TaPt2 in Cmcm by DFT-PBEsol → N(E) within ~0.2 eV of EF 0.445 states/eV per atom
rhombohedral scandium fluoride in R3̄c, no. 167 by DFT-PBEsol → bulk modulus K 29 GPa; vs lab value: ScF3 (Pm-3m): bulk modulus 61 GPa (290 K, neutron powder diffraction)